DFT results

At the r²SCAN level, CaMg₂Bi₂ in P3̄m1 (biaxially strained by +0.5% in the (0001) plane) (remark: doubtful) shows a CBM effective mass of 0.30 mₑ. According to PBE+U, TiVO₄ in Pmn2₁ (+2.25% shear, axes [001] and [100]) has a maximum site-projected spin moment of 1.000 μB. At the GGA-PBEsol level, Pb₂ZrNbO₆ in P4mm (under 7.5 GPa) shows a calculated band gap of 0.00 eV. At the GGA-PBE level, Na₂CoFeF₆ in C2/m shows a cell volume per atom of 12.1 Å³/atom. According to SevenNet-l3i5 (machine-learned potential), VMn₃N in Pm3̄m has a Voigt–Reuss–Hill shear modulus of 107.3 GPa, an E_VRH of 260.8 GPa, an elastic stiffness constant C11 of 415.9 GPa, an elastic stiffness constant C12 of 21.29 GPa, an elastic stiffness constant C44 of 69.56 GPa and a Poisson's ratio νH in the Hill approximation of 0.216. At the LDA level, ScGe₂SbSe₅ in P3m1 shows a calculated band gap of 0.45 eV. According to GGA-PBE, Cd₂Bi in P6/mmm (remark: without LO-TO splitting) has a maximum zone-center phonon frequency (no LO-TO splitting) of 122 1/cm. At the GGA-PBEsol level, ordered Zr₀.₅Ti₀.₅Ge₀.₅Si₁.₅ in C2 (biaxially strained by -2% in the (001) plane) shows an electronic density of states near the Fermi level (within about 0.2 eV) of 0.356 states/eV per atom. According to GGA-PBEsol, CoRuAl₂ in P4/mmm has a ΔEf of -0.62 eV atom⁻¹. According to MACE-MPA-0 (machine-learned potential), ordered Ga₀.₆₂₅Al₀.₃₇₅N in P3m1 has a ΔEf of -0.88 eV atom⁻¹. At the SevenNet-l3i5 (machine-learned potential) level, GaAlO₃ in R3c (ε_[0001] = +1.5%, uniaxial) shows a strain energy per atom of 2.159 meV per atom and a uniaxial stress (+ tensile, − compressive) of 4.937 GPa. According to GGA-PBE, a free-standing 2D crystal of MoReSe₄ has a ΔEf of -0.40 eV atom⁻¹. According to GGA-PBE, KAsF₆ in R3̄ has a crystallographic density Dx of 2.615 g/cm^3, a ⟨dNN⟩ of 1.906 angstrom and a mean distance d_avg of the 6 nearest atoms from the K site of 2.737 angstrom. According to rSCAN, a free-standing 2D crystal of FeGa₂S₄ (strained +2.25% along both in-plane axes) has a net magnetic moment μ of 0.57 μ_B/atom. According to PET-OMat-S (machine-learned potential), Ti₃CoSi₄ in Pm has a cell volume per atom of 14.1 Å³/atom. According to GGA-PBE, LaSe in Fm3̄m (in the LaTe lattice) has an elastic stiffness constant C44 of 10.64 GPa, a Poisson's ratio νH in the Hill approximation of 0.257, a longitudinal wave velocity of the polycrystalline aggregate of 2.970 km/s, a transverse sound velocity vt of the polycrystalline aggregate of 1.700 km/s and a ΘD (elastic) of 172.9 K. In the lab, unstrained LaSe (NaCl type, Fm-3m) shows a Debye temperature of 231 K (calorimetric, from specific heat at helium temperatures). According to SCAN, Ag in Fm3̄m has a Fermi-surface average of vF of 14.75 10⁵ m/s. According to SevenNet-l3i5 (machine-learned potential), HfMo2N3 in P-3m1 has a Voigt–Reuss–Hill shear modulus of 97.13 GPa, an E_VRH of 266.0 GPa, a configurational energy (P6̄m2 ordering taken as zero) of 8.966 meV per atom, a Poisson's ratio νH in the Hill approximation of 0.369, a longitudinal wave velocity of the polycrystalline aggregate of 6.697 km/s and a transverse sound velocity vt of the polycrystalline aggregate of 3.048 km/s. According to GGA-PBEsol, TlPbClI₂ in P4/mmm (under 4.5 GPa) has a cell volume per atom of 36.5 Å³/atom. At the rev-vdW-DF2 level, graphite (C) in P6₃/mmc shows a cell volume per atom of 8.7 Å³/atom. In experiments on it, the volume is 8.82 Å³/atom (diffraction). According to r²SCAN, GaAl₂BN₄ in Pm has a directional harmonic mean hole mass ⟨1/mh*⟩⁻¹ of 0.678 mₑ. At the GGA-PBEsol level, K₂WAgF₆ in Fm3̄m shows a lattice parameter a of 8.859 angstrom, a crystallographic density Dx of 4.623 g/cm^3 and a ⟨dNN⟩ of 2.285 angstrom. At the GGA-PBEsol level, Zn₄CI₄ in I4/mmm shows a ΔEf of 0.28 eV atom⁻¹. According to WC, CoTi in Pm3̄m (remark: doubtful) has a net magnetic moment μ of 0.32 μ_B/atom. At the r²SCAN level, Sr₂CrSO₆ in I4/m shows a maximum site-projected spin moment of 3.650 μB. According to MACE-MPA-0 (machine-learned potential), Ag2Ni3Sn2 in C2/m (-3.6% biaxial strain in the (001) plane) has a cell volume per atom of 17.2 Å³/atom. At the SevenNet-l3i5+D3(BJ) (machine-learned potential) level, Pb₂CaI₆ in P3m1 shows a ΔEf of -1.26 eV atom⁻¹. According to GGA-PBEsol, PbCdTe2 in P3m1 (remark: without LO-TO splitting) has a maximum zone-center phonon frequency (no LO-TO splitting) of 143 1/cm. According to GGA-PBE, PtNi₃Pb₂Si₂ in Pm (in the PtNi₃Ge₂Si₂ lattice) has a ⟨dNN⟩ of 2.312 angstrom and a mean distance d_avg of the 8 nearest atoms from the Pb site of 2.671 angstrom. At the GGA-PBEsol level, InGa4ScN6 in P3m1 shows a cell volume per atom of 12.5 Å³/atom. At the r2SCAN+D3(BJ) level, HgCl in I4/mmm shows a ΔEf of -0.71 eV atom⁻¹. Experiment gives it a formation enthalpy of -265 kJ/mol for Hg2Cl2 (tabulated standard value). According to GGA-PBEsol, ordered CuTlS₀.₅Se₁.₅ in C2 (remark: doubtful: it includes the strain energy of another functional's geometry) has a ΔEf of -0.19 eV atom⁻¹.